Q: What does PET-OMat-S (machine-learned potential) give for GaAs (gallium arsenide) (under biaxial strain of -3% in the (111) plane)?
A: The volume per atom is 22.7 A^3/atom.
Measurements on unstrained GaAs (F-43m) find a volume of 22.59 Å³/atom (diffraction).

Task: estimate the PBE result for rhombohedral CaSnN₂ (No. 166).
Answer: calculated VBM–CBM gap 0.24 eV